Crystal & Symmetry & Theory & Bulk modulus K [GPa] & experimental value \\
\hline
ScNbSe$_{2}$ & P-6m2 & DFT (r2SCAN) & 117 & - \\
Ca3(PO4)2 & R-3m & DFT (r2SCAN) & 113 & bulk modulus = 100.2 GPa (powder, 300 K, synchrotron XRD in diamond-anvil cell to 40 GPa) \\